DFT results

We ran r2SCAN meta-GGA on Y2NiAl8 in P4/mmm and found that its volume is 18 Å³ per atom.
We ran r2SCAN+rVV10 on MgMoN2 in P63/mmc and found that its volume is 10 Å³ per atom. Experimentally, it has a volume of 9.68 Å³/atom (298 K, diffraction).
We ran r2SCAN meta-GGA on Re2BC in P-3m1 and found that its volume is 10 Å³ per atom.
When HfFeOs2Al2 in P-3m1, no. 164 is calculated with r2SCAN meta-GGA, the volume is 15 Å³ per atom.